Computed values

When orthorhombic AgBaS$_{2}$SeY (space group Cmcm) is calculated with DFT-HSE06, the average volume per atom is 25.7 Å³ per atom.
We ran Stillinger-Weber (force field) on rhombohedral CdSSeZn (space group R3m) and found that its average volume per atom is 23.6 Å³ per atom.
When NaLi2Bi (space group R3m) is calculated with PET-OMat-S (machine-learned potential), the average volume per atom is 26.9 Å³ per atom.
We ran DFT (LDA) on monoclinic AgAuS$_{2}$ (space group C2/m) and found that its average volume per atom is 18.5 Å³ per atom.
When tetragonal BaO$_{2}$ (-0.75% [110] uniaxial strain) is calculated with DFT-r2SCAN, the average volume per atom is 16.5 Å³ per atom. In the lab, unstrained BaO2 (I4/mmm) shows a volume of 16.52 Å³/atom (diffraction).
When CaInSiH (space group P3m1) is calculated with PET-MAD-S 1.6 (machine-learned potential), the average volume per atom is 19.9 Å³ per atom.
When tetragonal AlIn$_{4}$Sb$_{5}$ (space group I$\bar{4}$m2) is calculated with DFT (LDA), the average volume per atom is 32.6 Å³ per atom.
We ran DFT-r2SCAN on cubic AgLuMg$_{2}$ (space group F$\bar{4}$3m) and found that its average volume per atom is 21.3 Å³ per atom.
When rhombohedral AgAu (space group R$\bar{3}$m) is calculated with EAM (force field), the average volume per atom is 16.8 Å³ per atom.
We ran optPBE-vdW on monoclinic Al$_{2}$CuHf (space group C2/m) and found that its average volume per atom is 16.3 Å³ per atom.
When VO (space group R-3m) is calculated with DFT-r2SCAN, the average volume per atom is 8.7 Å³ per atom. In the lab, VO (Fm-3m) shows a volume of 8.57 Å³/atom (diffraction).
We ran DFT (LDA) on rhombohedral AlAs$_{2}$B (space group R3m) ((0001) in-plane biaxial strain of -1%) and found that its average volume per atom is 17.4 Å³ per atom.
We ran DFT-r2SCAN on tetragonal Al$_{2}$CuNiRu (space group I4mm) (+1.2% [110] uniaxial strain) and found that its average volume per atom is 12.5 Å³ per atom.
When CaAuMgSi2 (space group I-4m2) is calculated with DFT (LDA), the average volume per atom is 18.5 Å³ per atom.
When Zr4Ge2CN (space group P-3m1) is calculated with DFT-r2SCAN, the average volume per atom is 16.2 Å³ per atom.
We ran DFT-r2SCAN on BeCd2SeTe2 (space group Imm2) and found that its average volume per atom is 28.5 Å³ per atom.
When orthorhombic As$_{2}$SiZn (space group Pna2$_{1}$) is calculated with DFT-r2SCAN, the average volume per atom is 21.5 Å³ per atom.
When tetragonal CoGa$_{3}$Ni$_{2}$ (space group P4/mmm) is calculated with DFT-PBEsol, the average volume per atom is 11.7 Å³ per atom.
We ran PET-MAD-S 1.6 (machine-learned potential) on cubic AlBa$_{2}$NbO$_{6}$ (space group Fm$\bar{3}$m) and found that its average volume per atom is 12.7 Å³ per atom.
When tetragonal Se$_{3}$Sr$_{2}$ (space group I4$_{1}$md) is calculated with DFT-r2SCAN, the average volume per atom is 28.5 Å³ per atom.
We ran DFT (LDA) on L12 TiIr3 (space group Pm-3m) and found that its average volume per atom is 13.8 Å³ per atom. Measurements on it find a volume of 14.21 Å³/atom (diffraction).
We ran DFT-PBEsol on BaSc2Y (space group P4/mmm) and found that its average volume per atom is 31.7 Å³ per atom.
When orthorhombic Ag$_{2}$CaGeS$_{4}$ (space group I222) (+1.5% [100] uniaxial strain) is calculated with r2SCAN+D3(BJ), the average volume per atom is 21.3 Å³ per atom.
When Cr3Si-type PtV$_{3}$ ((001) in-plane biaxial strain of +1.6%) is calculated with DFT-PBEsol, the average volume per atom is 13.7 Å³ per atom. In the lab, unstrained PtV3 (Pm-3n) shows a volume of 13.89 Å³/atom (diffraction).